Computed values

| Formula | Space group | System | Method | Remark | Result | experiment |
|---|---|---|---|---|---|---|
| Cd₃Mg₃S₅Te | Cm, No. 8 | neutral antisite magnesium on the cadmium sublattice (Mg_Cd) (site 3 of 3), 36 atoms/cell | DD-r2SCANH | - | calculated max. energy gap near E_F 2.924 eV; calculated highest occupied to lowest unoccupied eigenvalue gap 2.924 eV | - |
| ordered Hg₀.₅Zn₀.₅O | R-3m, No. 166 | (11-20) surface plane, t_film = 6.4 Å | r²SCAN | - | electron affinity (EA) 4.18 eV | - |
| Co₃FeGa₂ | P4/mmm, No. 123 | (101) surface plane, t_film = 5.4 Å | PET-OMat-S (machine-learned potential) | - | E_surf 2.22 J/m2 | - |
| BaAu4As2 | C2/m | (100) surface, 12.0 Å film | r²SCAN | - | electronic DOS in a window of about ±0.2 eV centered on the Fermi energy 0.180 states/eV per atom | - |
| B₄CO₄ | I-4, No. 82 | (110) surface plane, t_film = 16.1 Å | r²SCAN | - | electron affinity (EA) 2.42 eV | - |
| AgAu₂ | I4₁/amd, No. 141 | neutral vacant gold site (Va_Au) (next to 6 Ag and 6 Au), 24-atom supercell, Ag-rich conditions | SOGGA | doubtful: it includes the strain energy of another functional's geometry | formation enthalpy 1.26 eV | - |
| zinc gallate spinel | - | - | GGA-PBEsol | - | calculated max. energy gap near E_F 2.515 eV; calculated highest occupied to lowest unoccupied eigenvalue gap 2.515 eV | - |
| C₅Hf₄Nb | I4/m, No. 87 | - | PET-OMat-S (machine-learned potential) | - | K_0 243 GPa | - |
| HfN₅TiZr₃ | I4mm, No. 107 | substitutional oxygen on the nitrogen site (O_N) (next to 4 Hf and 2 Zr), 1 out of 25 | BEEF-vdW | - | electronic DOS in a window of about ±0.4 eV centered on the Fermi energy 0.388 states/eV per atom | - |
| Ag₆Pd₇ | R-3m, No. 166 | - | EAM (force field) | - | K_0 138 GPa | - |
| HfZrAg2 | - | (110) film, about 7 Å thick, with Nb for the outermost Zr | r²SCAN | - | calculated bandgap energy 0.00 eV | - |
| Pt2Co4NiAl7 | Pm | - | GGA-PBEsol | - | volume per atom 12.3 Å³ per atom | - |
| RbO8 | P4/mmm | neutral Li interstitial, 36-atom cell, Rb-rich | optB88-vdW | doubtful: it includes the strain energy of another functional's geometry | formation enthalpy -2.38 eV | - |
| AlAs₂GaInSb | P1, No. 1 | - | PET-OMAD-S (machine-learned potential) | - | volume per atom 26.4 Å³ per atom | - |
| BLaNi₃Pd | P6/mmm, No. 191 | neutral antisite palladium on the lanthanum sublattice (Pd_La) (18-fold site), 36 atoms/cell | r²SCAN | - | average outward relaxation of the first-neighbor shell around the defect -0.044 Å; max. displacement of host atoms 0.339 Å | - |
| Sr2NF | - | (001) film, about 13 Å thick, with Cl for the outermost F | SG4 | - | electron affinity (EA) 1.75 eV | - |
| AgBa₂Mg₃ | R-3m, No. 166 | neutral vacant magnesium site (Va_Mg), 24-atom supercell, elemental reference states | PET-OMAD-S (machine-learned potential) | - | formation enthalpy 0.74 eV | - |
| CsRbMg2Bi2 | P4mm | Li substituting for Mg, 1 in 8 | GGA-PBEsol | - | energy of substitution 0.32 eV | - |
| Sc₂Zn | I4/mmm, No. 139 | (100) surface plane, t_film = 8.1 Å | r²SCAN | - | electronic DOS in a window of about ±0.2 eV centered on the Fermi energy 1.142 states/eV per atom | - |
| TiTe2 | P63mc | sheet, 2 layers | HSE06+D3(BJ) | doubtful | work function φ 4.79 eV | TiTe2 (1T-CdI2 type, P-3m1): work function 5.5 eV ((001) face, very-low-energy electron diffraction) |
| AlC₂Nb₄ | Cmcm, No. 63 | substitutional cadmium on the aluminum site (Cd_Al), 1 out of 4 | HSE | - | energy of substitution 1.76 eV | - |
| InNb₄Se₄Te₄ | F-43m, No. 216 | neutral antisite niobium on the selenium sublattice (Nb_Se), 52-atom supercell, elemental reference states | PET-OMAD-S (machine-learned potential) | - | formation enthalpy 4.23 eV | - |
| HfZrMo4O16 | Pm | - | HSE | - | calculated bandgap energy 4.59 eV | - |
| HfS₂Te₂Zr | - | nanosheet | r²SCAN | - | work function φ 5.07 eV | - |